First-principles data

We ran DFT (r2SCAN) on Ba2MgB6O12 in R-3 and found that its highest mode slope is 4.9 cm-1/GPa, its highest mode Gruneisen parameter is 0.20, its least Gruneisen parameter of modes from 50 cm-1 is -0.17 and its bulk modulus is 62 GPa.
When MnSbSe2Br in Pnma is calculated with r²SCAN+rVV10, the highest mode slope is 1.3 cm-1/GPa, the highest mode Gruneisen parameter is 0.21, the least Gruneisen parameter of modes from 50 cm-1 is -0.01 and the bulk modulus is 37 GPa.
When strontium oxide (SrO) in Pm3̄m, cubic is calculated with DFT (r2SCAN), the highest mode slope is 9.5 cm-1/GPa, the highest mode Gruneisen parameter is 7.60, the least Gruneisen parameter of modes from 50 cm-1 is 7.6 and the bulk modulus is 102 GPa. Experimentally, SrO (Fm-3m) has a bulk modulus of 88 GPa (ultrasonic pulse-echo).
We ran DFT (r2SCAN) on Ti₃Zn₃N in Fd3̄m, cubic and found that its highest mode slope is 5.7 cm-1/GPa, its highest mode Gruneisen parameter is 1.56, its least Gruneisen parameter of modes from 50 cm-1 is 0.75 and its bulk modulus is 150 GPa.
When tetragonal Ruddlesden–Popper La4310 is calculated with r²SCAN+U, the highest mode slope is 7.1 cm-1/GPa, the highest mode Gruneisen parameter is 1.94, the least Gruneisen parameter of modes from 50 cm-1 is 0.93 and the bulk modulus is 177 GPa. In the lab, La4Ni3O10 (monoclinic trilayer Ruddlesden-Popper, P21/c) shows a bulk modulus of 188 GPa (powder, 300 K, high-pressure synchrotron XRD).
When chalcopyrite magnesium silicon phosphide is calculated with DFT (r2SCAN), the highest mode slope is 7.8 cm-1/GPa, the highest mode Gruneisen parameter is 1.27, the least Gruneisen parameter of modes from 50 cm-1 is -1.2 and the bulk modulus is 78 GPa.
When Hf₆Co₁₆Si₇ in Fm3̄m, cubic is calculated with DFT (r2SCAN), the highest mode slope is 3.9 cm-1/GPa, the highest mode Gruneisen parameter is 1.74, the least Gruneisen parameter of modes from 50 cm-1 is 1.3 and the bulk modulus is 206 GPa.
We ran DFT (r2SCAN) on C15 LaRu2 in Fd-3m (remark: In frozen waves, with the same functional and other k-points, the mode nearest to the one at 20i cm⁻¹ lies at 44i, so that frequency is doubtful) and found that its highest mode slope is 4.1 cm-1/GPa, its highest mode Gruneisen parameter is 2.51, its least Gruneisen parameter of modes from 50 cm-1 is -2.3 and its bulk modulus is 139 GPa.